Computed values

According to LDA, the (11-20) surface of rhombohedral IrRuSi4 (R-3m) (6.0 Å film) has a density of electronic states g(E) within roughly 0.2 eV on either side of the Fermi level of 0.452 states/eV per atom. According to PBEsol, monoclinic PtPd3Ge2Si2 (Cm) (remark: doubtful: it includes the strain energy of another functional's geometry) has a formation energy referenced to the Cm phases of Pd2GeSi and Pt2GeSi of -8.778 meV per atom. According to PBEsol, oxygen on the carbon site (OC) (next to 2 Hf and 4 Ta) in tetragonal TaHfC2 (P4/mmm) (1 in 16) has a density of electronic states g(E) within roughly 0.4 eV on either side of the Fermi level of 0.257 states/eV per atom. At the HSE06@PBE level, the (11-20) surface of rhombohedral ordered Ga0.5Al0.5P (R3m) (3.9 Å film) shows an electron affinity (EA) of 3.46 eV. At the LDA level, the (100) surface of orthorhombic GeTiO4 (Cmmm) (6.5 Å film) shows an ionization potential of 8.08 eV. According to HSE06@PBE, the (100) surface of monoclinic GaAlO3 (C2/m) (11.7 Å film) has a calculated energy band gap of 4.96 eV. Experiment gives GaAlO3 (alloy, R-3c) a band gap of 6.45 eV (film, XPS energy-loss onset). At the PBEsol level, the (100) surface of orthorhombic Cu2Ni (Immm) (5.0 Å film) shows a surface energy γ of 2.23 J/m^2. At the revPBE level, the (001) surface of Ti2NbN3 (I4/mmm) (12.9 Å film) shows a work function of 3.00 eV. According to PET-OMat-S (machine-learned potential), zinc on the aluminum site (ZnAl) in rhombohedral AlScO3 (R32) (1 in 8) has an energy of substitution of 4.85 eV. At the Stillinger-Weber (force field) level, the (110) surface of ZnSe (8.0 Å film) shows a surface energy γ of 0.95 J/m^2. Measurements on it find a surface energy of 0.6 J/m² ((110) face, fracture energy, fracture experiments). At the SevenNet-0 (machine-learned potential) level, rhombohedral FeCr3Co2O8 (R-3m) (remark: not the ground state) shows a volume of 11.0 Å3/atom. At the PBEsol level, Ta substituting for W in Li2ZrWO6 (R3) (1 in 4) shows a lattice parameter a of 5.179 Å, a length of lattice vector c of 13.93 Å, a mean dopant–neighbour distance over the 6 closest atoms of 1.985 Å and an atomic volume change ΔΩ/Ω0 of 0.713 %. According to PBEsol, tetragonal ordered Al0.75In0.25 (I4/mmm) has a volume of 18.6 Å3/atom. According to PBE, rhombohedral Al2CS (R3m) has a lattice parameter a of 3.455 Å and a length of lattice vector c of 18.23 Å. At the PBEsol level, the (100) surface of monoclinic Fe4Cr (C2/m) (5.7 Å film) shows a work function of 4.14 eV. At the PBEsol level, the (001) surface of vaesite (NiS2) (11.0 Å film) shows an average nearest-neighbor distance ⟨dNN⟩ of 2.162 Å, a slab thickness d between the centres of the outermost atoms of 9.632 Å and a minimum interatomic distance of 2.091 Å.